compound & space group & case & method & remark & result & measured \\
\hline
monoclinic NbSe2I2 & No. 12 & - & r2SCAN+rVV10 & - & formation energy from the elements -0.67 eV per atom & - \\
monoclinic Be2Si2As3P & No. 5 & - & r2SCAN's bands fitted to HSE06's (with spin-orbit coupling) & - & Eg used (HSE06+SOC) 1.53 eV & - \\
cubic magnesium aluminate & No. 227 & temperature: 300 & Boltzmann equation in PET-MAD, on a structure that the potential relaxed and DFT didn't & - & off-diagonal share of the lattice thermal conductivity at 300 K in an MLIP-based BTE calculation 3.31 %; 4ph share of the total scattering rate of heat-carrying phonons at 300 K (phonon BTE with an ML potential) 2.2 %; κ-weighted median phonon MFP (MLIP, BTE, 300 K) 70.5 nm; lattice thermal conductivity along the a axis at 300 K from the Boltzmann transport equation with a machine learning interatomic potential 33.24 W/m·K; MLIP-based phonon thermal conductivity in the b direction at 300 K from Boltzmann transport theory 33.24 W/m·K; MLIP-based BTE lattice thermal conductivity along c at 300 K 33.24 W/m·K & thermal conductivity 15.1 W/(m K) (spinel, ceramic), thermal conductivity 14.6 W/(m K) (spinel, 298 K) \\
triclinic Cs2Ga2O(AsO4)2 & No. 2 & - & r²SCAN & - & total magnetic moment per atom 0.00 μ_B/atom & - \\
rhombohedral NaGa3(SeO4)2F6 & No. 166 & - & HSE & - & V/N 14.0 Å³ per atom & - \\
tetragonal Li21Cr6Mn2Si16H2F17 & No. 139 & - & r²SCAN & - & total magnetic moment per atom 0.00 μ_B/atom & - \\
hexagonal NaTaSe2 & No. 194 & - & r²SCAN & - & compression modulus 72 GPa & - \\
zinc-blende manganese telluride & - & - & Meep, on r2SCAN+rVV10 with the gap of HSE06 & - & extinction ratio of the wire-grid polariser at a wavelength of 365 nm 12.6 dB; wire grid polarizer transmission (365 nm) 78 % & - \\
Al2WSiON4 & P63mc & - & r2SCAN+rVV10 & - & crystal density 6.12 g cm⁻³; decomposition energy ΔEd (compound minus competing phases) 60 meV/atom; cohesion energy 6.34 eV per atom & - \\
monoclinic NaP4N7 & No. 15 & - & r2SCAN+rVV10 & - & V/N 10.9 Å³ per atom & - \\
cubic TiPdPb & No. 216 & (210) face & r²SCAN & - & work function φ 4.26 eV & - \\
tetragonal BaRu4O8 & No. 87 & - & r²SCAN & - & shear elastic modulus 60 GPa; Young's modulus of elasticity 159 GPa & - \\
tetragonal LiMgMn2GeAs & No. 99 & - & r2SCAN+DMFT at 600 K with no U on the anions and a fixed double counting & - & visible light transmittance of a 10 nm metal film (DMFT) 36 %; energy gap of the paramagnetic phase in the DMFT optical-response calculation 0.0 eV; DMFT optical spectral weight below 0.5 eV relative to band theory 76 %; absorption coefficient at a wavelength of 5000 nm from dynamical mean-field theory 15.0 per μm; reflectivity at 5000 nm (DMFT) 70 %; share of incident solar energy absorbed by a flat surface in DMFT 54 % & - \\
hexagonal ZrMnB4 & No. 191 & - & r²SCAN & - & V/N 9.0 Å³ per atom & - \\
tetragonal BeTa2SiO8 & No. 119 & - & r²SCAN & - & total magnetic moment per atom 0.00 μ_B/atom & - \\
tetragonal Fe3Co2NiSi2 & No. 115 & - & r²SCAN & - & largest atomic magnetic moment 2.98 μB; magnetisation μ0M 1.50 T; spin polarization ratio at the Fermi energy (absolute value) 32 %; min(E_non-FM) − EFM 49 meV per magnetic atom & - \\
antiperovskite Sr3SbN & - & temperature: 600, bands: hse06, carriers: holes, doping: 19 & AMSET without the carriers' screening of phonons (r2SCAN's bands fitted to HSE06's, with spin-orbit coupling) & - & μp at 600 K from AMSET 24 cm²/(V s); hole drift mobility along the second-best axis at T = 600 K from AMSET 24 cm²/(V s); Fröhlich scattering fraction for holes in the impurity-free crystal at 600 K 99 %; polar optical phonon scattering rate of holes in the pure crystal at 600 K 187.0 per ps; hole drift mobility μ computed using AMSET at a carrier density of 10¹⁹ cm⁻³ and 600 K 22 cm²/(V s); p-type conductivity at p = 10¹⁹ cm⁻³ and 600 K (AMSET) 35 S/cm & - \\
Pb7Sb2F20 & C2/m & - & HSE & - & calculated electronic band gap 5.79 eV & - \\
monoclinic arsenic selenide & No. 14 & - & r2SCAN+rVV10 & - & crystal density 4.91 g cm⁻³; decomposition energy ΔEd (compound minus competing phases) -34 meV/atom; cohesion energy 2.98 eV per atom & density 4.85 g/cm³ (monoclinic, single crystal, 293 K); As2Se3 (phase not stated): cohesive energy 2.93 eV per atom (heats of formation) \\
Hg2GeSiP4 & I-4 & (103) surface & r²SCAN & may be polar & specific surface energy 0.73 J/m² & - \\
Ba2PtIn2As3 & P-6m2 & - & r2SCAN+rVV10 & - & V/N 28.3 Å³ per atom & - \\
Ba4Bi3HgO12 & R-3 & - & r2SCAN+rVV10 & - & calculated electronic band gap 0.00 eV & - \\
cubic Sr4Re6O19 & No. 197 & - & r²SCAN & - & direction-averaged CLTE at 300 K (full QHA with r2SCAN) 4.9 10⁻⁶/K; fraction of the positive contribution to thermal expansion canceled by modes with negative Grüneisen parameters at 300 K (r2SCAN) 3 %; estimated high-temperature thermal pressure coefficient (r2SCAN) 2.36 MPa/K & - \\
tetragonal Zn4MnO5 & No. 82 & temperature: 300 & r2SCAN+U & - & four-phonon contribution to the total scattering rate of heat-carrying phonons at 300 K (BTE, r2SCAN+U) 14.9 %; mean free path at which the normalized cumulative κph reaches 0.5 at 300 K in r²SCAN+U BTE calculations 137.7 nm; increase in κL for isotopically pure versus natural material at 300 K in r2SCAN+U 6.8 % & - \\
hexagonal indium monotelluride & No. 194 & temperature: 300 & Boltzmann equation in r2SCAN+rVV10 & - & isotropic average of the lattice thermal conductivity tensor at 300 K (Boltzmann transport, r2SCAN meta-GGA) 5.58 W/m·K; smallest principal value of the lattice thermal conductivity tensor at 300 K from the Boltzmann transport equation with r²SCAN 1.34 W/m·K; κL anisotropy (max/min) at 300 K from the r²SCAN phonon BTE 5.75; ⟨Γ/ω⟩ (phonon BTE, r2SCAN, 300 K) 1.10 %; fractional contribution of intermode tunnelling to κph at T = 300 K from the phonon Boltzmann equation in r2SCAN 0.48 % & InTe (I4/mcm): thermal conductivity 1 W/(m K) (300 K) \\
orthorhombic NiTi2O5 & No. 63 & - & r²SCAN & - & formation energy from the elements -2.76 eV per atom & - \\
trigonal GaSCl & No. 156 & - & r2SCAN+rVV10 & - & total magnetic moment per atom 0.00 μ_B/atom & - \\
Hg4As3P5 & P1 & - & r2SCAN+rVV10 & - & calculated electronic band gap 1.00 eV & - \\
hexagonal Ta2CuZn3 & No. 194 & - & r²SCAN & - & crystal density 12.05 g cm⁻³; decomposition energy ΔEd (compound minus competing phases) 41 meV/atom; cohesion energy 4.11 eV per atom; electronic DOS g(EF) 0.82 per eV per atom & - \\
SrLaOs2Ir2Si4 & P-4m2 & - & r²SCAN & - & formation energy from the elements -0.87 eV per atom & - \\
tetragonal ZnSiS3 & No. 136 & temperature: 300 & Boltzmann equation in r2SCAN & - & isotropic average of the lattice thermal conductivity tensor at 300 K (Boltzmann transport, r2SCAN meta-GGA) 7.10 W/m·K; lattice thermal conductivity along the least conductive direction at 300 K (r2SCAN) 6.90 W/m·K; κL anisotropy (max/min) at 300 K from the r²SCAN phonon BTE 1.10; ⟨Γ/ω⟩ (phonon BTE, r2SCAN, 300 K) 1.18 %; fractional contribution of intermode tunnelling to κph at T = 300 K from the phonon Boltzmann equation in r2SCAN 1.61 % & - \\
rhombohedral CuAl3Se & No. 166 & - & r²SCAN & - & V/N 19.4 Å³ per atom & - \\